Calculated properties

BaSr<sub>2</sub>Ca<sub>4</sub> in P3m1, neutral Sr-on-Ba antisite, 28-atom supercell
functional: DFT-PBEsol
electronic density of states near the Fermi level (within about 0.4 eV): 1.420 states/eV per atom

Ca<sub>2</sub>Pd<sub>2</sub>Au<sub>3</sub> in C2/m, (0 0 1)-oriented surface, 19.2 Å thick film
functional: DFT-PBEsol
work function φ: 4.4 eV

Ti<sub>4</sub>BTe<sub>2</sub> in I4/m, neutral Ti-on-Te antisite, 28-site supercell, all Δμ = 0 relative to the elemental phases
functional: DFT (r2SCAN)
ΔE<sub>f</sub>: 2.8 eV

Ta<sub>4</sub>Cr<sub>3</sub> in Cmmm, Ta-site W (15-fold site), 1 out of 16
functional: AM05
electronic density of states near the Fermi level (within about 0.4 eV): 0.875 states/eV per atom

CaRhN in P4<sub>2</sub>/mmc
functional: TM
electronic density of states near the Fermi level (within about 0.4 eV): 0.422 states/eV per atom

Al<sub>5</sub>P<sub>3</sub>As<sub>2</sub> in Cm, P-site S (site 2 of 3), 1 out of 15
functional: DFT (r2SCAN)
unit-cell parameter a: 13.01 Å
b-axis length: 3.930 Å
c lattice constant: 9.607 Å
⟨d<sub>NN</sub>⟩ (dopant site, 4-fold coordination): 2.448 Å
lattice volume change on a per-atom basis: -0.368 %

Ag<sub>4</sub>Co<sub>3</sub>IrTe<sub>8</sub> in R-3m
functional: DFT (r2SCAN)
ρ: 7.354 g cm⁻³
⟨d<sub>NN</sub>⟩: 2.597 Å
unit-cell parameter a: 7.727 Å
c lattice constant: 23.86 Å
Ir–neighbour distance averaged over the 6 closest atoms: 2.638 Å
Co–neighbour distance averaged over the 6 closest atoms: 2.570 Å

MnAg3Se4 in I-42m, (100) surface, 8.8 Å film
functional: r2SCAN+rVV10
net magnetic moment μ: 0.3 μ_B/atom

CoCuIn<sub>3</sub> in P3m1
functional: hybrid DFT (HSE06)
electronic density of states near the Fermi level (within about 0.2 eV): 0.295 states/eV per atom

TiMo<sub>2</sub>Al<sub>8</sub> in Cm, Ti-site Zr, 1 out of 5
functional: TM
electronic density of states near the Fermi level (within about 0.4 eV): 0.435 states/eV per atom

Na<sub>2</sub>In<sub>2</sub>GeSe<sub>6</sub> in Cc, neutral vacancy on the Se sublattice (site 2 of 6), 44-atom supercell
functional: DFT-PBEsol
calculated largest energy gap near the Fermi level: 1.527 eV
calculated HOMO-LUMO gap: 1.527 eV
measured: undoped Na2In2GeSe6 (monoclinic, Cc): band gap 2.47 eV

Rb<sub>2</sub>CdCl<sub>2</sub>Br<sub>2</sub> in I4/mmm, neutral vacancy on the Br sublattice, 35-atom supercell
functional: hybrid DFT (HSE06)
remark: doubtful
net spin magnetic moment per cell: 1 μB

As2Se3 in C2/m, Te substituting for As (6-fold site), 1 in 12
functional: hybrid DFT (HSE06)
calculated largest energy gap near the Fermi level: 0.800 eV
calculated HOMO-LUMO gap: 0.000 eV
measured: undoped As2Se3 (P21/c): band gap 1.99 eV (single crystal, 10 K, electroabsorption)

Fe<sub>2</sub>PtNi<sub>5</sub> in R3m, Fe-site Ru (next to 6 Fe and 6 Ni), doped with 12.5% ruthenium
functional: BEEF-vdW
electronic density of states near the Fermi level (within about 0.4 eV): 1.246 states/eV per atom
DOS spin polarization near E<sub>F</sub>: -54.69 %
net spin magnetic moment per cell: 33.59 μB
largest local spin magnetic moment μ<sub>spin</sub>: 2.765 μB

Zr<sub>4</sub>AsSe<sub>5</sub> in C2/m
functional: hybrid DFT (HSE06)
calculated electronic band gap: 0.0 eV

KCu2NbSe4 in Pm
functional: PBE0
calculated largest energy gap near the Fermi level: 3.219 eV
calculated HOMO-LUMO gap: 3.219 eV

Mg<sub>2</sub>NiAg in P4/mmm, (1 1 0)-oriented surface, 19.5 Å thick film
functional: DFT (r2SCAN)
γ<sub>surf</sub>: 1.2 J/m2

Al<sub>5</sub>Se<sub>8</sub> in F-43m, (0 0 1)-oriented surface, 5.2 Å thick film
functional: DFT (r2SCAN)
work function φ: 6.0 eV

titanium oxybromide (TiOBr) in Pmmn, Br-site Cl, 1 out of 8
functional: HSE06+D3(BJ)
remark: doubtful: the average over energy may be far from the value at the Fermi level itself, and can even change the other way
electronic density of states near the Fermi level (within about 0.4 eV): 0.172 states/eV per atom

Cs<sub>2</sub>OsO<sub>2</sub>F<sub>4</sub> in C2/m, neutral vacancy on the O sublattice, 36-atom supercell
functional: DFT (r2SCAN)
net spin magnetic moment per cell: 2 μB

BaAuGe in P2<sub>1</sub>3, Au-site Pt, doped with 25% platinum
functional: DFT (r2SCAN)
unit-cell parameter a: 6.902 Å
⟨d<sub>NN</sub>⟩ (dopant site, 3-fold coordination): 2.415 Å
lattice volume change on a per-atom basis: -1.606 %

VNbO<sub>4</sub> in C2/m, (1 1 0)-oriented surface, 11.0 Å thick film
functional: DFT-PBEsol
net magnetic moment μ: 0.3 μ_B/atom

CsAcS<sub>2</sub> in R-3m, (11-20)-oriented surface, 8.9 Å thick film
functional: SevenNet-l3i5 (machine-learned potential)
γ<sub>surf</sub>: 0.5 J/m2

Hf2Nb2Zn in I4/mmm, (110) surface, 9.4 Å film
functional: DFT (r2SCAN)
⟨d<sub>NN</sub>⟩: 2.805 Å
geometric slab thickness excluding atomic radii: 7.183 Å
shortest interatomic distance: 2.700 Å